Computed values

Task: estimate the r²SCAN result for In₄LiPd₃ in Im3̄m, no. 229.
Answer: electron-phonon-coupling-weighted log-average phonon energy 8.1 meV, clean-limit London penetration depth (r2SCAN) 40 nm, ξ_0 (clean limit, r2SCAN) 1056 nm and r2SCAN-calculated λ × mean-squared phonon energy 74 meV²

Q: What does r2SCAN, without spin-orbit coupling, over all directions give for InAl2N3 in Cmc21?
A: The electron effective mass is 0.29 m₀.

Task: estimate the Boltzmann equation in r2SCAN result for BaSe₃ (barium triselenide) in P4̄2₁m, no. 113.
Answer: wave-like tunneling fraction of the lattice thermal conductivity at 300 K from the Boltzmann transport equation with r2SCAN 9.12 %, r2SCAN Boltzmann-transport lattice thermal conductivity anisotropy (highest/lowest direction) at 300 K 1.11, 300 K lattice thermal conductivity (LTC) in the lowest-κ direction from r2SCAN Boltzmann transport calculations 0.96 W m⁻¹ K⁻¹, average relative linewidth ⟨Γ/ω⟩ at 300 K from the r2SCAN phonon Boltzmann equation 3.59 % and average lattice thermal conductivity at 300 K (r2SCAN) 1.02 W m⁻¹ K⁻¹
In experiments on BaSe3 (P-421m), the thermal conductivity is 1.07 W/(m K) (polycrystal, 295 K, total thermal conductivity of a semiconductor).

Task: estimate the r²SCAN result for LaO₆SbTi in P312, no. 149.
Answer: high-frequency dielectric constant ε_∞ (r2SCAN) 4.24

Task: estimate the r²SCAN result for Ca₃Si₂Zn in P2₁/m, no. 11.
Answer: enthalpy of formation -0.48 eV atom⁻¹

Q: What does r²SCAN give for Ba₃Mn₂O₈ (barium manganate(V)) in R3̄m, no. 166?
A: The shear modulus of elasticity is 35 GPa and the elastic modulus is 91 GPa.

Q: What does r²SCAN give for AgCu₃ in P4/nmm, no. 129?
A: The total magnetic moment per atom is 0.00 Bohr magnetons per atom.

Q: What does r2SCAN+rVV10 give for La₃Sn₄ in Cmcm, no. 63?
A: The V/N is 31.0 Å3/atom.